Calculated properties

Compound; Symmetry; Case; Theory; Cell volume per atom [Å³/atom]; experimental value
Sr3PBi; P-6m2, hexagonal; -; PBE; 43.4; -
rutile GeO2; P42/mnm, tetragonal; (001) in-plane biaxial strain of +1%; AM05; 9.8; unstrained GeO2 (P42/mnm): volume 9.22 Å³/atom (diffraction)
Co3Ag2Cu; P3m1; -0.8% biaxial strain in the (0001) plane; PBE; 13.4; -
Co2Pt3PdSi3; Amm2, orthorhombic; +2.25% [100] uniaxial strain; PET-OMat-S (machine-learned potential); 13.9; -
Ge2SSe; P4/mmm; at 2 GPa; PET-MAD-S 1.6 (machine-learned potential); 20.5; -
rocksalt YN; -; -; MS2; 14.5; volume 14.65 Å³/atom (diffraction)
YTaO4; P-4m2; -; LDA; 11.0; YTaO4 (P2/c): volume 12.25 Å³/atom (diffraction)
YIn3N4; Cmmm, orthorhombic; -; LDA; 12.8; -